Task: estimate the DFT-r2SCAN result for AgCd2InSe2S2 in Fmm2 (remark: without LO-TO splitting).
Answer: top optical phonon 298 cm-1

As measured, CuAlO2 (R-3m) has an electronic permittivity of 3.6 (single crystal, along c, refractive index from interference fringes).
Q: What does DFT-PBEsol give for delafossite copper aluminum oxide in No. 166?
A: The mean electronic relative permittivity is 5.737, the long-wavelength refractive index (mean over directions) is 2.395 and the birefringence (extraordinary less ordinary index) is -0.361.

Experiment gives BiAsO4 (I41/a) a volume of 12.58 Å³/atom (diffraction).
Q: What does DFT-r2SCAN give for tetragonal bismuth arsenate in No. 88?
A: The volume is 13 Å³/atom.

Q: What does DFT-r2SCAN give for RuCu2Ag in P3m1?
A: The lowest optical phonon at the zone centre (negative if imaginary) is 60.32 cm⁻¹.

Q: What does HSE12s give for tetragonal CaY2AlO in No. 123 (remark: without LO-TO splitting)?
A: The top optical phonon is 403 cm-1.

Q: What does DFT-r2SCAN give for rhombohedral Sn5SSe3Te in No. 160 (uniaxial strain ε = +0.75% along [0001])?
A: The energy relative to the unstrained cell is 0.073 meV/atom and the uniaxial stress, positive in tension is 0.163 GPa.

Task: estimate the MACE-MPA-0 (machine-learned potential) result for tetragonal Nb3Mo4Cu in No. 139.
Answer: volume 16 Å³/atom

Q: What does rigid-ion Morse (force field) give for rhombohedral MgZnO2 in No. 160 (+3.6% (10-10) biaxial strain)?
A: The energy relative to the unstrained cell is 14.99 meV/atom and the mean in-plane stress, positive in tension is 5.590 GPa.

Q: What does PBEsol+DMFT give for TaW2MoP4 in P3m1?
A: The largest lasting moment of a d shell in the paramagnet is 0.095 μB, the largest instantaneous moment of a d shell is 1.726 μB and the mass enhancement of the quasiparticles is 1.028.

Q: What does r2SCAN+D4 give for tetragonal Al3P2Sb in No. 115?
A: The calculated smallest direct gap is 0.932 eV.

Task: estimate the DFT-PBEsol result for trigonal In3NSb2 in No. 156.
Answer: density of states within about 0.4 eV of the Fermi level 0.193 states/eV per atom

As measured, unstrained HfO2 (P21/c) has a volume of 11.53 Å³/atom (diffraction).
Q: What does DFT-PBEsol give for monoclinic HfO2 in P21/c (+1% uniaxial strain along [001])?
A: The volume is 11 Å³/atom.

Task: estimate the DFT-r2SCAN result for chalcopyrite AgTlSe2 (remark: without LO-TO splitting).
Answer: top optical phonon 175 cm-1

Task: estimate the MACE-MPA-0 (machine-learned potential) result for trigonal HfNbSi2C4 in No. 156 (remark: without LO-TO splitting).
Answer: top optical phonon 678 cm-1

Task: estimate the DFT-r2SCAN result for trigonal YInGa2N4 in No. 156.
Answer: energy of formation -0.6 eV/atom

Q: What does DFT-HSE06 give for rhombohedral RaPbSe2 in No. 166?
A: The volume is 34 Å³/atom.

Q: What does DFT-HSE06 give for orthorhombic CoMo3 in No. 71 (uniaxial strain ε = +0.5% along [001])?
A: The calculated band gap is 0.0 eV.

In experiments on unstrained HgS (hexagonal, P3121), the band gap is 2.0 eV (300 K).
Q: What does HSE06+D3(BJ) give for α-mercury sulfide (-1.5% (10-10) biaxial strain)?
A: The calculated band gap is 2.2 eV.

Q: What does DFT (LDA) give for RuCuBi2O6 in R3 (at 6 GPa) (remark: not the ground state; doubtful)?
A: The volume is 11 Å³/atom.

Task: estimate the MACE-MPA-0 (machine-learned potential) result for monoclinic KAgB2O4 in No. 8.
Answer: energy of formation -2.0 eV/atom

Q: What does AM05 give for monoclinic In8P3As4Sb in No. 6?
A: The energy of formation is -0.2 eV/atom.

Task: estimate the DFT-HSE06 result for tetragonal Mg3Rh2Cu in No. 123.
Answer: energy of formation -0.5 eV/atom

Task: estimate the DFT-r2SCAN result for orthorhombic AgHS in No. 39.
Answer: calculated band gap 2.2 eV

Q: What does WC give for cubic Ca3InO in No. 221 (at 6 GPa)?
A: The density of states within about 0.2 eV of the Fermi level is 0.746 states/eV per atom.